Computed values

compound	symmetry	case	theory	remark	result	measured
trigonal Se	P3221	-	SCAN+rVV10	doubtful: it relaxed to a cell whose proportions differ from the given one's by over 8%	mean atomic volume 26.9 A^3/atom	volume = 27.10 Å³/atom (diffraction)
SrCaSe4	P4/nbm	-	revTPSS	-	effective mass of electrons 0.40 m_e	-
BiInNi2	#99	-	HSE06	without LO-TO splitting	highest phonon wavenumber at q = 0 (without LO–TO splitting) 199 cm^-1	-
IrCo3Ti4P4	#215	in the Ti4Co3IrAs4 lattice	HSE06	-	calculated E_g (direct) 1.452 eV; median optical excitation energy 4.388 eV	-
MgZn2	C2/c	+1% biaxial strain in the (001) plane	r2SCAN	-	electronic DOS in a window of about ±0.2 eV centered on the Fermi energy 0.248 states/eV per atom	-
indium orthoniobate	#13	biaxial ε_∥ = -2%, (001) plane	MGGAC	doubtful	effective mass of electrons 2.51 m_e	-
ScLaGeN2O2	#156	-	DD-RSH-CAM	-	calculated E_g (direct) 3.064 eV	-
Pb5S2Se2Te	#12	-	r2SCAN+SOC	-	calculated E_g (direct) 0.156 eV	-
CuK2C2O6	#43	-	HLE16	-	largest on-site spin moment 0.463 μ_B	-
NbIrCuAl	P4/nmm	-	r2SCAN	-	mean atomic volume 14.3 A^3/atom	-
SrCaNi2Al6	Amm2	on the lattice of SrCaPt2Al6	HSE06	-	electronic DOS in a window of about ±0.2 eV centered on the Fermi energy 0.394 states/eV per atom	-
MnPdIrFe	#119	-	PET-OMat-S (machine-learned potential)	-	mean atomic volume 13.7 A^3/atom	-
Hf2RuAl3	P63/mmc	-	AM05	-	calculated bandgap 0.00 eV	-
niobium(V) fluoride	#85	pressurized to 4.5 GPa	rev-vdW-DF2	-	mean atomic volume 12.0 A^3/atom	NbF5 (C2/m) at ambient pressure: volume = 14.72 Å³/atom (diffraction)
Re3S4Te2	P3m1	-	SCAN+rVV10	-	mean atomic volume 20.7 A^3/atom	-
Mg4SSe2Te	#42	-	HSE06	-	strong-absorption edge at α = 10 × 10⁴ cm⁻¹ 4.612 eV; reflectance R at λ = 589 nm 13.75 %; refractive index at a wavelength of 589 nm 2.179; 589 nm extinction coefficient 0.000; refractive index at a wavelength of 193 nm 2.481; 193 nm extinction coefficient 1.819	-
MgSn2As2	Cmc21	-1% uniaxial strain along [100]	PBEsol	-	lattice parameter a 4.372 Å; lattice parameter b 16.29 Å; c lattice constant 6.707 Å; density ρ 5.721 g/cm3; mean nearest-neighbor separation 2.775 Å; min. As–1NN distance 2.690 Å	-
Co2Si3	P-3m1	-	GAM	-	enthalpy of formation -0.77 eV atom⁻¹	-
Fe3PtNi4	Pmmm	+0.5% uniaxial strain along [100]	PET-OMat-S (machine-learned potential)	-	mean atomic volume 11.9 A^3/atom	-
Ga4AgCuNi6	#139	biaxial ε_∥ = +1%, (100) plane	PET-MAD-S 1.6 (machine-learned potential)	-	mean atomic volume 12.2 A^3/atom	-
AlMnLa2O6	#123	-	WC	-	electronic DOS in a window of about ±0.2 eV centered on the Fermi energy 0.182 states/eV per atom; near-E_F spin polarization 81.99 %; largest on-site spin moment 3.127 μ_B	-
Li3Ag5	#123	-	PBEsol	-	mean atomic volume 17.0 A^3/atom	-
Mn3Ga2Si	Cmmm	-	r2SCAN	-	net magnetic moment μ 1.31 μB/atom	-
HgBeS2	R3m	-	r2SCAN	-	mean atomic volume 19.7 A^3/atom	-